Zr$_{3}$N$_{2}$ in Immm, No. 71, treated as non-magnetic | r2SCAN | V/N 15 A^3/atom
Sr3CaIr2O9 in P21/c | r2SCAN | V/N 13 A^3/atom; vs experiment: volume = 13.20 Å³/atom (300 K, diffraction)